Simulation summary

Calculations on InGaAl4N6 in Cm with MACE-MPA-0 (machine-learned potential) yield a K0 of 172 GPa.
With PBE, we obtain for Al2BN3(100) in Cmc21 (4.5 Å thick film) an E_surf of 2.7 J/m2.
With LDA, we obtain for LiAg7 in Fm-3m a lattice parameter a of 7.960 angstrom.
Calculations on gold at the platinum position (next to 2 Ag, 4 Al, 4 Cu and 2 Pt) in Pt5AgCu3Al3 in P2/m (20% Au-doped) with PBE yield a mean density of states in a window of roughly ±0.4 eV centred on EF of 0.282 states/eV per atom.
With r2SCAN+D4, we obtain for Cd3HgS4 in Cm a me* of 0.12 mₑ.
With HSE06@PBE, we obtain for Li2NbBiO6 in R-3 a theoretical lowest direct bandgap of 2.814 eV.
Calculations on Al2In4As5P in P1 with PBE yield a Vickers hardness (empirical model) of 4.637 GPa, an aggregate compressional wave velocity VP of 4.527 km/s, a polycrystalline transverse sound velocity of 2.544 km/s and a Debye temperature derived from elastic moduli of 281.6 K.
With LDA, we obtain for CdZnS2(11-20) in R3m (7.9 Å thick film) an ionization energy of 6.2 eV.
With PBE, we obtain for Pb6S3Se2Te(100) in C2/m (6.4 Å thick film) (remark: doubtful: it includes the strain energy of another functional's geometry) an E_surf of 0.5 J/m2.
Calculations on Ti2N2S in Cmc21 with PBE (remark: doubtful) yield a directionally averaged hole effective mass (harmonic mean) of 1.421 mₑ.
Calculations on W substituting for Ta in TaPbSe2 in P-6m2 (25% W) with r2SCAN (remark: doubtful) yield a mean density of states in a window of roughly ±0.4 eV centred on EF of 0.232 states/eV per atom.
With PBE, we obtain for iron at the platinum position in PtNiSi2 in Pmn21 (12.5% Fe-doped) a mean density of states in a window of roughly ±0.4 eV centred on EF of 0.309 states/eV per atom.
Calculations on indium at the zinc position in BaZnOS in Cmcm (12.5% In-doped) with rev-vdW-DF2 yield a theoretical largest Eg near the Fermi energy of 1.635 eV and a theoretical energy separation between the highest filled and lowest empty states of 0.000 eV. Experiment gives undoped BaZnOS (Cmcm) an optical gap of 3.9 eV (give or take 0.3, at an unstated temperature, by diffuse-reflectance spectroscopy).
With PBEsol, we obtain for indium at the aluminum position in CaF2-type PtAl2 (1 out of 16) a substitution energy of 0.9 eV.
With PBEsol, we obtain for MgCeLuGe2 in Cmmm a lattice parameter a of 10.04 angstrom, a lattice parameter b of 10.29 angstrom and a c lattice constant of 4.212 angstrom.
Calculations on the (11-20) surface of In3Ga2P3As2 in R3m (8.2 Å film) with PBEsol yield an ionization energy of 5.1 eV.
Calculations on monoclinic Bi2Pd(010) (6.5 Å thick film) with PBE yield an average nearest-neighbor distance of 2.825 angstrom, a film thickness (nucleus to nucleus) of 5.372 angstrom and a minimum nearest-neighbour distance of 2.810 angstrom.
With PET-OMat-S (machine-learned potential), we obtain for In5P3As2(100) in Imm2 (6.4 Å thick film) an E_surf of 0.5 J/m2.
Calculations on Li2Sn5(100) in P4/mbm (15.2 Å thick film) with vdW-DF-cx yield a theoretical energy gap of 0.0 eV.
Calculations on Fe2Si(001) in I4/mmm (8.8 Å thick film) with WC yield a theoretical energy gap of 0.0 eV.
Calculations on a neutral nickel-on-selenium antisite in Cs2Ni3Se4 in Fmmm (vs. pure elements, 36 atoms/cell) with PBE yield a formation energy E_f of 3.3 eV.
With PBE, we obtain for the (10-10) surface of Na2LiGa3S3Se3 in P31m (11.1 Å film) (remark: doubtful: the cells may differ in a second way, such as a distortion that only some of them made, so their differences needn't come from the stated change) an average nearest-neighbor distance of 2.454 angstrom, a film thickness (nucleus to nucleus) of 12.59 angstrom and a minimum nearest-neighbour distance of 2.321 angstrom.
With HSE06@PBE, we obtain for MgZn2S2Se(100) in I-4m2 (8.0 Å thick film) a theoretical energy gap of 3.3 eV.
Calculations on phosphorus at the carbon position (next to 4 Nb and 2 Ta) in TaNbC in P2/m (1 out of 8) with vdW-DF-cx yield a mean density of states in a window of roughly ±0.4 eV centred on EF of 0.416 states/eV per atom.
Calculations on Heusler TiCo2Sn with PBEsol yield an average band velocity magnitude at EF of 2.735 10⁵ m/s and a maximum local spin moment of 1.011 Bohr magnetons. In experiments on it, the ordered moment is 1.03 μB (for Co, Moment per Co).
Calculations on Sn3SiGe4 in P-43m with rev-vdW-DF2 yield a mean density of states in a window of roughly ±0.4 eV centred on EF of 0.064 states/eV per atom.
With PET-OMAD-S (machine-learned potential), we obtain for ZnCd3P8 in C222 an enthalpy of formation of -0.1 eV per atom.
With PET-OMat-S+D3(BJ) (machine-learned potential), we obtain for a neutral vacant tellurium site in Cu3TeS3Cl in R3m (vs. pure elements, 32 atoms/cell) a formation energy E_f of 1.9 eV.
With PBEsol, we obtain for a neutral B vacancy (site 1 of 3) in LaB12Pb in P4/mmm (28-atom cell) a mean density of states in a window of roughly ±0.4 eV centred on EF of 0.155 states/eV per atom.
With PBEsol, we obtain for a (0001)-oriented film of AuAg3 (~7 Å thick, outermost Ag replaced by In) a theoretical energy gap of 0.0 eV.
Calculations on a neutral vacant zirconium site in Hf3ZrO8 in P-4m2 (48-site supercell) with PBEsol yield a net spin magnetization integrated over the cell of 4 Bohr magnetons and a maximum local spin moment of 0.577 Bohr magnetons.
Calculations on a sheet of InGaSe2 in P63mc (1 layer) with optB88-vdW (remark: doubtful) yield an electron affinity χ of 4.5 eV.